ScInN2 [R3m], under uniaxial strain of -0.75% in the [0001] direction / PBEsol / ΔE vs. the undeformed cell: 0.517 meV per atom / uniaxial stress σ (positive in tension): -1.341 GPa
BaLa2ZnSe5 [I4/mcm], at the lattice parameters of BaLa2ZnS5 / PBEsol (remark: without LO-TO splitting) / top zone-centre optical mode: 296 cm^-1
CrPdFe2Ni2 [Imm2] / AM05 (remark: not the ground state; doubtful: it includes the strain energy of another functional's geometry) / ΔE_mix vs. F-43m CrPdNi4 and F-43m CrPdFe4: -18.63 meV per atom
HgPbSn2S3Se [Pm] / PET-OMAD-S (machine-learned potential) / shear modulus (VRH average): 14.08 GPa / aggregate Young's modulus Y (VRH): 38.76 GPa / polycrystalline Poisson's ratio ν (Hill average): 0.376 / speed of sound (longitudinal, polycrystalline): 3.158 km s⁻¹ / speed of sound (shear waves, polycrystal): 1.407 km s⁻¹ / Debye characteristic temperature from elastic data: 164.0 K
Hf2CSe [R3m] / optB88-vdW / electronic density of states near the Fermi level (within about 0.2 eV): 0.131 states/eV per atom
LaPdSi [I41md], [110] axis strained by +2.25%, remaining dimensions unchanged / r2SCAN / lowest optical phonon frequency at Γ (imaginary shown as negative): 69.53 cm^-1
Ba2Nb2O7 [C2/m], pressurized to 16 GPa / r2SCAN / lowest optical phonon frequency at Γ (imaginary shown as negative): -32.90 cm^-1
Nb8Ni3Ru [C2/m] / PBEsol / atomic volume: 15 Å3/atom
MgCd2ZnSO3 [Pm], under uniaxial strain of +1.6% in the [010] direction / PBEsol / ΔE vs. the undeformed cell: 0.970 meV per atom / uniaxial stress σ (positive in tension): 1.255 GPa
Mg4Se3Te [R3m] / BEEF-vdW / incompressibility: 41 GPa
Au3In [Pm-3m] / r2SCAN / atomic volume: 18 Å3/atom; vs expt.: Au3In (Pmmn): volume 17.98 Å³/atom (diffraction)
Sr2AuZn [Amm2] / PBEsol / atomic volume: 29 Å3/atom
MgGa2Te2Se2 [C2] / SevenNet-0 (machine-learned potential) / formation energy from the elements: -0.7 eV per atom
NbV2Mo [C2] / SOGGA / atomic volume: 15 Å3/atom
AlGeS [R-3m] / rev-vdW-DF2 / density ρ: 3.258 g/cm3 / ⟨dNN⟩: 2.377 Å / length of lattice vector a: 3.775 Å / cell parameter along the c axis: 32.63 Å / avg. NN distance at the S site (3 neighbors): 2.376 Å
Ba2La2Ag2SeS5 [Cm] / PBEsol / shear modulus (VRH average): 23.80 GPa / aggregate Young's modulus Y (VRH): 62.14 GPa / polycrystalline Poisson's ratio ν (Hill average): 0.306 / speed of sound (longitudinal, polycrystalline): 3.977 km s⁻¹ / speed of sound (shear waves, polycrystal): 2.104 km s⁻¹
InGa2Al3As6 [P3m1], +1.5% biaxial strain in the (0001) plane / HSE06 / lowest optical phonon frequency at Γ (imaginary shown as negative): 36.59 cm^-1
Rb2ZrF4Cl2 [C2/m], at the lattice parameters of Rb2TiF4Cl2 / r2SCAN / ⟨dNN⟩: 2.300 Å / avg. NN distance at the Zr site (4 neighbors): 1.994 Å
HfTiSi [P4/nmm], under uniaxial strain of +2.4% in the [110] direction / PBEsol / electronic density of states near the Fermi level (within about 0.2 eV): 0.805 states/eV per atom / ΔE vs. the undeformed cell: 6.339 meV per atom / uniaxial stress σ (positive in tension): 5.198 GPa
MgHg4Se4Te [I-4m2] / PBEsol / formation energy from the elements: -0.4 eV per atom
La2SeSCl2 [Pmn21] / r2SCAN / density ρ: 5.142 g/cm3 / ⟨dNN⟩: 2.945 Å / length of lattice vector a: 4.326 Å / lattice parameter b: 7.554 Å / cell parameter along the c axis: 9.085 Å / average distance between Se and its 5 nearest neighbours: 3.163 Å
VRh [Cmmm], under uniaxial strain of +0.8% in the [001] direction / r2SCAN (remark: without LO-TO splitting) / top zone-centre optical mode: 328 cm^-1
BaCaAuGa [R3m], at the lattice parameters of BaCaIrGa / r2SCAN / ⟨dNN⟩: 2.880 Å / avg. NN distance at the Au site (3 neighbors): 2.496 Å
2H-ScCuO2 [P63/mmc], at 7.5 GPa / PET-OMat-S+D3(BJ) (machine-learned potential) / atomic volume: 12 Å3/atom; vs expt.: ScCuO2 (P63/mmc) at ambient pressure: volume 12.78 Å³/atom (200 K, diffraction)